Simulation summary

Crystal & Space group & Case & Method & Remark & Result & experimental value \\
\hline
InAl$_{2}$Sb$_{2}$As & P3m1, no. 156 & - & PET-OMat-S (machine-learned potential) & - & G$_{VRH}$ 26.72 GPa; Young's modulus (Voigt–Reuss–Hill average) 67.73 GPa; C11 89.48 GPa; C12 30.79 GPa; C13 25.16 GPa; C33 95.39 GPa & - \\
In6AlSb5As2 & R3m & - & PET-OMat-S (machine-learned potential) & - & G$_{VRH}$ 19.55 GPa; Young's modulus (Voigt–Reuss–Hill average) 50.52 GPa; C11 70.66 GPa; C12 28.65 GPa; C13 21.39 GPa; C33 80.78 GPa & - \\
PdNi & P4/nmm, no. 129 & - & PET-OMat-S (machine-learned potential) & - & G$_{VRH}$ 64.43 GPa; Young's modulus (Voigt–Reuss–Hill average) 172.6 GPa; C11 265.2 GPa; C12 117.5 GPa; C13 159.7 GPa; C33 207.1 GPa & - \\
lead(II) zirconate & Pm$\bar{3}$m, no. 221 & in the PbTiO$_{3}$ lattice & TPSS & - & G$_{VRH}$ 117.5 GPa; Young's modulus (Voigt–Reuss–Hill average) 314.3 GPa; C11 628.6 GPa; C12 168.0 GPa; C44 72.29 GPa & - \\
KNaSb$_{2}$O$_{6}$ & R3, no. 146 & - & SevenNet-0 (machine-learned potential) & - & G$_{VRH}$ 26.53 GPa; Young's modulus (Voigt–Reuss–Hill average) 64.65 GPa; C11 157.8 GPa; C12 67.07 GPa; C13 4.78 GPa; C33 24.82 GPa & - \\
Sc$_{4}$CN$_{3}$ & Pm$\bar{3}$m, no. 221 & - & PET-MAD-S 1.6 (machine-learned potential) & - & G$_{VRH}$ 148.3 GPa; Young's modulus (Voigt–Reuss–Hill average) 349.8 GPa; C11 368.5 GPa; C12 88.36 GPa; C44 154.1 GPa; Poisson's ratio (Hill) 0.179 & - \\
VFeTiO$_{5}$ & Cm, no. 8 & - & PET-OMat-S (machine-learned potential) & - & G$_{VRH}$ 65.94 GPa; Young's modulus (Voigt–Reuss–Hill average) 174.4 GPa; Poisson's ratio (Hill) 0.323; aggregate compressional wave velocity V$_{P}$ 7.833 km/s; polycrystalline transverse sound velocity 4.008 km/s; elastic-constant Debye temperature T$_{D}$ 586.1 K & - \\
MgSnTe$_{2}$ & P4/mmm, no. 123 & - & DFT (PBE) & - & G$_{VRH}$ 25.67 GPa; Young's modulus (Voigt–Reuss–Hill average) 64.19 GPa; C11 76.86 GPa; C12 39.87 GPa; C13 12.18 GPa; C33 103.8 GPa & - \\
dicesium tin hexaiodide double perovskite & - & - & DFT (PBE) & - & G$_{VRH}$ 3.47 GPa; Young's modulus (Voigt–Reuss–Hill average) 8.92 GPa; C11 10.07 GPa; C12 5.43 GPa; C44 4.54 GPa & - \\
cubic strontium titanium trioxide & Pm$\bar{3}$m, no. 221 & - & WC & - & G$_{VRH}$ 117.3 GPa; Young's modulus (Voigt–Reuss–Hill average) 290.8 GPa; C11 349.9 GPa; C12 103.8 GPa; C44 113.6 GPa & shear modulus 115 GPa, Young's modulus 285 GPa, C11 318.1 GPa (single crystal, 293 K, ultrasonic), C12 100.64 GPa (cubic, single crystal, 298 K), C44 123 GPa (cubic, single crystal) \\
Bi2Ga2Al2Se9 & Pbam & - & MACE-MPA-0 (machine-learned potential) & - & G$_{VRH}$ 13.93 GPa; Young's modulus (Voigt–Reuss–Hill average) 35.36 GPa; Poisson's ratio (Hill) 0.269; aggregate compressional wave velocity V$_{P}$ 2.933 km/s; polycrystalline transverse sound velocity 1.649 km/s; elastic-constant Debye temperature T$_{D}$ 178.7 K & - \\
RbAg$_{3}$BrICl$_{2}$ & P4/mmm, no. 123 & - & PET-OMat-S (machine-learned potential) & - & G$_{VRH}$ 7.87 GPa; Young's modulus (Voigt–Reuss–Hill average) 21.09 GPa; C11 58.28 GPa; C12 27.72 GPa; C13 9.86 GPa; C33 20.70 GPa & - \\
Fe$_{3}$CoPdNi$_{7}$ & Pmm2, no. 25 & - & PET-OMat-S (machine-learned potential) & - & G$_{VRH}$ 92.21 GPa; Young's modulus (Voigt–Reuss–Hill average) 224.0 GPa & - \\
Au & Fm-3m & - & MACE-MPA-0 (machine-learned potential) & - & G$_{VRH}$ 19.48 GPa; Young's modulus (Voigt–Reuss–Hill average) 55.76 GPa; C11 151.0 GPa; C12 127.2 GPa; C44 27.17 GPa & shear modulus 27.6 GPa (polycrystal, wire, torsional vibration), Young's modulus 78 GPa (293 K), C11 190 GPa (fcc, 298 K), C12 162.98 GPa (single crystal, 296.5 K), C44 42.3 GPa (single crystal, 298 K) \\
GaAl$_{3}$AsSb$_{3}$ & Cm, no. 8 & - & PET-MAD-S 1.6 (machine-learned potential) & - & G$_{VRH}$ 30.06 GPa; Young's modulus (Voigt–Reuss–Hill average) 76.03 GPa; Poisson's ratio (Hill) 0.265; hardness (Vickers, empirical estimate) 4.539 GPa; aggregate compressional wave velocity V$_{P}$ 4.604 km/s; polycrystalline transverse sound velocity 2.604 km/s & - \\
Hg$_{6}$SeS$_{2}$Te$_{3}$ & P31m, no. 157 & - & PET-OMat-S (machine-learned potential) & - & G$_{VRH}$ 12.27 GPa; Young's modulus (Voigt–Reuss–Hill average) 33.28 GPa; C11 55.86 GPa; C12 32.57 GPa; C13 25.49 GPa; C33 68.43 GPa & - \\
In$_{2}$Al$_{4}$AsPSb$_{4}$ & P3m1, no. 156 & - & DFT (PBE) & doubtful & G$_{VRH}$ 22.11 GPa; Young's modulus (Voigt–Reuss–Hill average) 57.63 GPa; C11 76.52 GPa; C12 40.57 GPa; C13 26.27 GPa; C33 100.9 GPa & - \\
MnFePdPt & Pmm2, no. 25 & - & PET-OMat-S (machine-learned potential) & not the ground state & G$_{VRH}$ 70.46 GPa; Young's modulus (Voigt–Reuss–Hill average) 183.8 GPa; Poisson's ratio (Hill) 0.305; aggregate compressional wave velocity V$_{P}$ 4.595 km/s; polycrystalline transverse sound velocity 2.436 km/s; elastic-constant Debye temperature T$_{D}$ 333.1 K & - \\
GaAlSb$_{2}$ & F$\bar{4}$3m, no. 216 & - & PET-OMat-S (machine-learned potential) & - & G$_{VRH}$ 28.95 GPa; Young's modulus (Voigt–Reuss–Hill average) 72.25 GPa; max. Γ phonon freq. (computed cell) 322.7 cm⁻¹; total-energy difference E − E(ordered P$\bar{4}$m2) -0.721 meV/atom & - \\
aluminium antimonide & - & - & PW91 & - & G$_{VRH}$ 29.36 GPa; Young's modulus (Voigt–Reuss–Hill average) 73.73 GPa; energy relative to wurtzite -6.92 meV/atom & shear modulus 33 GPa (polycrystal, 298 K), Young's modulus 79.4 GPa (zincblende, isotropic polycrystal average) \\
zinc-blende AlP & F-43m & - & AM05 & - & G$_{VRH}$ 46.09 GPa; Young's modulus (Voigt–Reuss–Hill average) 116.8 GPa; C11 125.8 GPa; C12 62.63 GPa; C44 59.38 GPa & - \\
Sc$_{4}$C$_{3}$N & Pm$\bar{3}$m, no. 221 & - & MACE-MPA-0 (machine-learned potential) & - & G$_{VRH}$ 77.09 GPa; Young's modulus (Voigt–Reuss–Hill average) 198.3 GPa; C11 280.8 GPa; C12 91.37 GPa; C44 67.17 GPa & - \\
Mo$_{2}$CrN$_{3}$ & R32, no. 155 & - & MACE-MPA-0 (machine-learned potential) & - & G$_{VRH}$ 163.1 GPa; Young's modulus (Voigt–Reuss–Hill average) 424.2 GPa; total-energy difference E − E(ordered R$\bar{3}$) 37.73 meV/atom; Poisson's ratio (Hill) 0.300; aggregate compressional wave velocity V$_{P}$ 8.248 km/s; polycrystalline transverse sound velocity 4.407 km/s & - \\
K$_{2}$TaNbO$_{6}$ & P4/mmm, no. 123 & - & DFT (r2SCAN) & - & G$_{VRH}$ 130.2 GPa; Young's modulus (Voigt–Reuss–Hill average) 321.6 GPa; structural energy difference relative to the Amm2 form 1.87 meV/atom; Poisson's ratio (Hill) 0.235; aggregate compressional wave velocity V$_{P}$ 8.033 km/s & - \\
NiCr$_{3}$C$_{4}$ & Pmmm, no. 47 & - & PET-OMat-S (machine-learned potential) & - & G$_{VRH}$ 117.4 GPa; Young's modulus (Voigt–Reuss–Hill average) 309.5 GPa; Poisson's ratio (Hill) 0.318; aggregate compressional wave velocity V$_{P}$ 8.251 km/s; polycrystalline transverse sound velocity 4.262 km/s; elastic-constant Debye temperature T$_{D}$ 697.9 K & - \\
Bi$_{3}$Sb$_{3}$Se$_{4}$Te$_{5}$ & Cm, no. 8 & - & PET-OMat-S+D3(BJ) (machine-learned potential) & - & G$_{VRH}$ 16.99 GPa; Young's modulus (Voigt–Reuss–Hill average) 43.62 GPa & - \\
MnFePt$_{6}$ & Fm$\bar{3}$m, no. 225 & - & PET-OMat-S (machine-learned potential) & - & G$_{VRH}$ 76.26 GPa; Young's modulus (Voigt–Reuss–Hill average) 203.5 GPa; C11 271.4 GPa; C12 170.6 GPa; C44 100.7 GPa; Poisson's ratio (Hill) 0.334 & - \\
SnSi$_{4}$Ge$_{5}$ & I$\bar{4}$m2, no. 119 & - & PET-MAD-S 1.6 (machine-learned potential) & - & G$_{VRH}$ 41.39 GPa; Young's modulus (Voigt–Reuss–Hill average) 104.2 GPa; C11 132.1 GPa; C12 32.43 GPa; C13 51.35 GPa; C33 112.7 GPa & - \\
Ta$_{2}$NbCN$_{2}$ & P$\bar{6}$m2, no. 187 & - & PET-OMat-S (machine-learned potential) & - & G$_{VRH}$ 195.2 GPa; Young's modulus (Voigt–Reuss–Hill average) 484.4 GPa; C11 558.2 GPa; C12 166.1 GPa; C13 163.1 GPa; C33 723.4 GPa & - \\
rubidium hexafluorophosphate & R$\bar{3}$, no. 148 & - & DFT (PBEsol) & - & G$_{VRH}$ 6.76 GPa; Young's modulus (Voigt–Reuss–Hill average) 17.30 GPa; C11 22.35 GPa; C12 6.56 GPa; C13 6.87 GPa & - \\
CeZr & R-3m & - & PET-OMat-S (machine-learned potential) & - & G$_{VRH}$ 16.96 GPa; Young's modulus (Voigt–Reuss–Hill average) 46.18 GPa; C11 103.2 GPa; C12 33.53 GPa; C13 32.91 GPa; C33 95.21 GPa & - \\
NbTiO4 & Pc & - & MACE-MPA-0 (machine-learned potential) & - & G$_{VRH}$ 70.51 GPa; Young's modulus (Voigt–Reuss–Hill average) 185.1 GPa; Poisson's ratio (Hill) 0.312; aggregate compressional wave velocity V$_{P}$ 6.863 km/s; polycrystalline transverse sound velocity 3.584 km/s; elastic-constant Debye temperature T$_{D}$ 548.2 K & - \\